Calculated properties

* AlB2-type hafnium diboride (P6/mmm): vdW-DF-cx heat of formation -1.1 eV per atom [experimental value: formation enthalpy -328.5 kJ/mol (298 K, fluorine bomb calorimetry)]
* hexagonal LaZnTl intermetallic (P63/mmc): MACE-MPA-0 (machine-learned potential) heat of formation -0.4 eV per atom
* LiNiGaCl6 (P-31c): r2SCAN (remark: not the ground state) heat of formation -1.3 eV per atom
* TiMo2Ni9 (R3m): PBE (remark: doubtful: it includes the strain energy of another functional's geometry) heat of formation -0.2 eV per atom
* hexagonal Sm2CoSn3 intermetallic (P6/mmm): PBE heat of formation -0.4 eV per atom
* MnFePd3Ni3 (Pmmm): LDA (remark: doubtful: it includes the strain energy of another functional's geometry) heat of formation 0.0 eV per atom
* monoclinic GeSi4 (Cm): WC (remark: doubtful: it includes the strain energy of another functional's geometry) heat of formation 0.0 eV per atom
* orthorhombic OTaTe (Pmn21): PBEsol heat of formation -1.2 eV per atom